formula  space group  system  theory  remark  result  experiment
tetragonal Zr2CN  P4/mmm  -  PBEsol  -  minimum optical phonon frequency ω_min at the Γ point (imaginary modes negative) 215.2 cm-1  -
monoclinic TiC3O8  C2/m  -  MACE-MPA-0 (machine-learned potential)  -  minimum optical phonon frequency ω_min at the Γ point (imaginary modes negative) -714.9 cm-1  -
famatinite-type Cu3AsSe4  -  -0.75% biaxial strain in the (100) plane  PBE  -  c-axis length 11.11 Å; mass per unit volume 5.458 g/cm^3; nearest-neighbor distance averaged over all atoms 2.417 Å; shortest bond length from Se to its first coordination sphere 2.402 Å; largest Se–ligand distance in the first coordination shell 2.502 Å; strain along the (100) plane normal 0.936 %  unstrained Cu3AsSe4 (I-42m): density = 5.61 g/cm³; unstrained Cu3AsSe4 (tetragonal, sphalerite-like, I-42m): a = 5.57, c = 10.957 Å
orthorhombic ordered W0.5Mo0.5O3  Pmm2  +0.75% uniaxial strain along [001]  PBEsol  -  largest W–ligand distance in the first coordination shell 1.899 Å; average transverse strain -0.117 %  -
rhombohedral AlBAs2  R3m  +3% uniaxial strain along [0001]  PBE  -  calculated min. direct gap 0.570 eV  -
tetragonal CoNi4Si10  I4/m  +1.5% shear strain between [001] and [100]  PET-OMat-S (machine-learned potential)  -  strain energy per atom 0.594 meV atom⁻¹; τ 0.929 GPa  -
CuPt-ordered In0.5Ga0.5Sb  -  -2% uniaxial strain along [11-20]  PBEsol  -  strain energy per atom 2.536 meV atom⁻¹; σ (uniaxial, tension positive) -1.315 GPa  -
orthorhombic SbGa2P2As  Imm2  -2% biaxial strain in the (100) plane  PBE  -  calculated bandgap energy 0.00 eV  -
tetragonal ordered Si0.75Sn0.25  P-4m2  -0.8% biaxial strain in the (001) plane  r²SCAN  -  minimum optical phonon frequency ω_min at the Γ point (imaginary modes negative) 105.1 cm-1  -
sudburyite (palladium antimonide)  P6_3/mmc  +4.5% biaxial strain in the (10-10) plane  MACE-MPA-0 (machine-learned potential)  -  average volume per atom 21.8 Å^3/atom  unstrained PdSb (P63/mmc): volume = 20.10 Å³/atom (diffraction)
monoclinic Pt3PdGe2Si2  Pm  -  PBEsol  -  density of states N(E) averaged over approximately E_F ± 0.2 eV 0.248 states/eV per atom  -
monoclinic TiFe2  C2/m  -  PET-OMat-S (machine-learned potential)  not the ground state  Voigt–Reuss–Hill shear modulus 60.98 GPa; VRH Young's modulus 160.2 GPa; highest Gamma-point phonon wavenumber of the calculated cell 283.5 cm-1; ν_H 0.314; longitudinal sound velocity v_l (polycrystalline) 5.724 km s⁻¹; polycrystalline shear wave velocity 2.982 km s⁻¹  -
hcp cadmium metal  -  -  PET-OMat-S (machine-learned potential)  -  average volume per atom 22.7 Å^3/atom  volume = 21.59 Å³/atom (diffraction)
trigonal AlBN2  P3m1  -  PBEsol  -  average electron effective mass 0.49 m₀  -
monoclinic Pb3SnO4  Pm  -2% biaxial strain in the (001) plane  rev-vdW-DF2  doubtful  hole effective mass m_h* harmonically averaged over directions 2.323 m₀  -
2H-cuprous aluminate  -  +1% biaxial strain in the (0001) plane  HSE06  -  calculated min. direct gap 3.982 eV  -
orthorhombic CdSnTe2  Cmmm  -  PBE  doubtful  density of states N(E) averaged over approximately E_F ± 0.4 eV 0.215 states/eV per atom  -
trigonal Ta3Nb3Ru2C4  P-3m1  -2% uniaxial strain along [1-100]  MACE-MPA-0 (machine-learned potential)  -  average volume per atom 13.1 Å^3/atom  -
tetragonal SrAl2HfO6  P4/mmm  -  HSE06@PBE  -  calculated min. direct gap 4.658 eV  -
monoclinic Hf8C3N3  C2/m  -  PET-OMAD-S (machine-learned potential)  -  minimum optical phonon frequency ω_min at the Γ point (imaginary modes negative) 85.57 cm-1  -
rhombohedral Hf4WC5  R-3m  +0.5% biaxial strain in the (0001) plane  MACE-MPA-0 (machine-learned potential)  -  strain energy per atom 1.127 meV atom⁻¹; mean biaxial stress (tension positive) 2.981 GPa  -
anatase hafnia  I4_1/amd  -  CHGNet 0.3.0 (machine-learned potential)  -  average volume per atom 14.2 Å^3/atom  HfO2 (P21/c): volume = 11.53 Å³/atom (diffraction)
cubic Na2Cd3Te4  P-43m  at 1.5 GPa  PBEsol  -  minimum optical phonon frequency ω_min at the Γ point (imaginary modes negative) 30.63 cm-1  -
orthorhombic AlB5As6  Amm2  -  vdW-DF  doubtful: it relaxed to a cell whose proportions differ from the given one's by over 8%  average volume per atom 21.9 Å^3/atom  -